Crystal  Space group  System  Functional  Remark  Result  measured
orthorhombic Zr2Ru3PdSi3(010) surface  Amm2, No. 38  5.4 Å film  DFT-HSE06  -  electron work function 3.80 eV  -
tetragonal CaMg5Sc4  P4/mmm, No. 123  neutral Ca-on-Mg antisite defect (Ca_Mg) (site 3 of 3), 40-atom cell, from the pure elements  OFR2  doubtful: it includes the strain energy of another functional's geometry  ΔEf 1.01 eV  -
tetragonal Y2CrAgC  P4/mmm, No. 123  Ag-site In (In_Ag), 1 in 6  DFT-r2SCAN  -  electronic DOS in a window of about ±0.4 eV centered on the Fermi energy 0.375 states/eV per atom; spin polarisation of the electronic states near the Fermi level -3.01 %; total magnetic moment per cell 15.42 μ_B; maximum local spin moment 2.608 μ_B  -
orthorhombic MgHf2In3(100) surface  Cmmm, No. 65  4.2 Å film  DFT-HSE06  -  electron work function 3.87 eV  -
monoclinic Ba5Mg4In4(101) surface  C2/m, No. 12  14.1 Å film  DFT-HSE06  -  electronic DOS in a window of about ±0.2 eV centered on the Fermi energy 0.722 states/eV per atom  -
tetragonal ZrCoSi  P4/nmm, No. 129  -  HSE12s  -  electronic DOS in a window of about ±0.4 eV centered on the Fermi energy 0.439 states/eV per atom  -
orthorhombic Cs4HBr3  Cmmm, No. 65  Br-site Te (Te_Br) (site 1 of 2), 16.7% Te  DFT-HSE06  -  calculated widest band gap in the vicinity of the Fermi level 3.004 eV; total magnetic moment per cell 1 μ_B  -
rhombohedral Pt2PdSi4  R-3m, No. 166  Pt-site Ir (Ir_Pt), 1 in 8  optB86b-vdW  -  electronic DOS in a window of about ±0.4 eV centered on the Fermi energy 0.333 states/eV per atom  -
La5GaSe4  I4/m  S substituting for Se, 1 in 12  DFT-r2SCAN  -  electronic DOS in a window of about ±0.4 eV centered on the Fermi energy 0.451 states/eV per atom  -
ScSH  P-6m2  (11-20) surface, 8.7 Å film  DFT-r2SCAN  -  CBM depth below vacuum 3.53 eV  -
columbite-type SnO2  -  -  optB86b-vdW+U+SOC  -  calculated widest band gap in the vicinity of the Fermi level 1.461 eV; calculated E_LUMO − E_HOMO 1.461 eV  SnO2 (Pbcn): band gap = 3.74 eV (film, optical transmission)
rhombohedral KAsF6(11-20) surface  R-3m, No. 166  11.2 Å film  HISS  -  calculated direct band gap 9.422 eV  -
orthorhombic TiIr2(100) surface  Cmmm, No. 65  7.7 Å film  DFT-r2SCAN  -  surface formation energy 3.18 J/m^2  -
CsRbPdSe2  Imm2  (010) surface, 15.2 Å film  TM  -  E_vac − E_VBM 3.84 eV  -
tetragonal Ca2Au2Zn(100) surface  P4/mbm, No. 127  11.0 Å film  sX-LDA  -  calculated electronic band gap 0.00 eV  -
Au3Sn4  C2/m  -  DFT-r2SCAN  -  min. optical phonon freq. at Γ (imag. as negative) 25.80 cm-1  -